1. WSTe in P-6m2, ε_[11-20] = +2.4%, uniaxial: PBE+D3(BJ) theoretical energy band gap 0.00 eV
2. Mo4SSeTe6 in P3m1, -1.6% biaxial strain in the (0001) plane: DFT-HSE06 theoretical energy band gap 0.66 eV
3. WMoSeTe<sub>3</sub> in P3m1: GW (G0W0@LDA) (remark: doubtful) theoretical energy band gap 0.94 eV
4. Sn<sub>4</sub>AsF<sub>4</sub>Cl in Cm, P = 6 GPa: DFT (LDA) theoretical energy band gap 0.00 eV
5. Li<sub>2</sub>Si in R-3m, uniaxially strained by -3% along [0001], zero transverse strain: DFT-PBE theoretical energy band gap 0.00 eV
6. LaAgTa2O7 in I-4m2: DFT-HSE06 theoretical energy band gap 2.64 eV
7. NaSr<sub>2</sub>CBr in P4mm, ε_[100] = +1.5%, uniaxial: SCAN theoretical energy band gap 0.00 eV
8. zinc gallate spinel: HSE06@PBE theoretical energy band gap 4.30 eV
9. IrPtO<sub>4</sub> in Pmmm, (001)-plane biaxial strain: -1%: DFT-PBE theoretical energy band gap 0.00 eV
10. beta-silver bismuth selenide, (10-10)-plane biaxial strain: +1.6%: WC (remark: doubtful: the gap is so narrow that the bands may be crossed or inverted) theoretical energy band gap 0.04 eV; vs observed: unstrained AgBiSe2 (P-3m1): band gap = 0.6 eV (at an unstated temperature)
11. GeBiSbS4, sheet, +1% biaxial strain in its plane: DFT-PBE theoretical energy band gap 0.67 eV
12. wurtzite SiGe in P63mc: DFT-HSE06 theoretical energy band gap 1.00 eV; vs observed: Si0.5Ge0.5 (alloy, amorphous): optical gap = 1.45 eV (film, hydrogenated a-Si,Ge:H, about 50 at.% Ge, glow discharge, Tauc plot)
13. D019 Fe<sub>3</sub>Sn: DFT-r2SCAN theoretical energy band gap 0.00 eV
14. Cs<sub>2</sub>Cd<sub>2</sub>Br<sub>3</sub>Cl<sub>3</sub> in R-3m: DFT-PBEsol theoretical energy band gap 0.96 eV
15. zinc-blende germanium carbide in F-43m, +3% biaxial (001) strain at constant perpendicular cell length: PBE0@PBE theoretical energy band gap 2.70 eV
16. Ag<sub>2</sub>LiCl<sub>2</sub>Br in P3m1: DFT-HSE06 theoretical energy band gap 3.25 eV
17. tetragonal tungsten disilicide, ε_[001] = -3.6%, uniaxial: DFT (LDA) theoretical energy band gap 0.00 eV; vs observed: WSi2 (hexagonal, P6222): band gap = 0.4 eV (film, from temperature dependence of resistivity, resistivity versus temperature)
18. KAgBrI in R3m: DFT (LDA) theoretical energy band gap 2.10 eV
19. As<sub>2</sub>FeGaO<sub>6</sub> in R3: revPBE theoretical energy band gap 0.63 eV
20. Ag3Au5 in I4/mmm, +2% biaxial strain in the (110) plane: DFT-PBE theoretical energy band gap 0.00 eV
21. K<sub>2</sub>Sb<sub>2</sub>TiS<sub>6</sub> in P-3: DFT-r2SCAN theoretical energy band gap 0.93 eV
22. SnGe<sub>9</sub> in Imm2, uniaxially strained by +2.25% along [100], zero transverse strain: DFT (LDA) theoretical energy band gap 0.00 eV; vs observed: Ge0.9Sn0.1 (alloy, Fd-3m): smallest direct gap = 0.53 eV (film, 59 nm, 82 K, photovoltage spectroscopy)
23. W<sub>2</sub>Mo<sub>2</sub>S<sub>7</sub>Se in P3m1, P = 1.5 GPa: HSE06@PBE theoretical energy band gap 1.21 eV
24. Pb<sub>3</sub>Hf<sub>2</sub>SnO<sub>9</sub> in P3m1: HSE06@PBE theoretical energy band gap 4.16 eV
25. Sc<sub>2</sub>MgO<sub>4</sub> in R3m, P = 10 GPa: DFT-PBEsol theoretical energy band gap 2.79 eV
26. MoSeTe in P-3m1, -3.6% biaxial strain in the (0001) plane: GW (G0W0@LDA) (remark: doubtful) theoretical energy band gap 0.78 eV
27. HZO (HfZrO<sub>4</sub>) in P-4m2, (001)-plane biaxial strain: -1.5%: DFT-PBE theoretical energy band gap 4.38 eV
28. titanium dioxide-B, ε_[010] = -3%, uniaxial: TPSS theoretical energy band gap 2.98 eV; vs observed: TiO2 (TiO2 (B), C2/m): band gap = 3.0 eV (n-type)
29. SiZr3O8 in Pmm2: HSE06+D3(BJ) theoretical energy band gap 4.34 eV
30. Ge<sub>2</sub>S<sub>3</sub>Se, 2D sheet, at the lattice parameters of Sn<sub>2</sub>S<sub>3</sub>Se: DFT-PBE theoretical energy band gap 0.52 eV
31. Bi<sub>2</sub>FeAlO<sub>6</sub> in R3, ε_[0001] = +2.25%, uniaxial: DFT-PBEsol (remark: not the ground state) theoretical energy band gap 0.81 eV
32. WMo3Se8 in Pmm2, +3.6% shear strain between [100] and [010]: PBEsol0 theoretical energy band gap 1.88 eV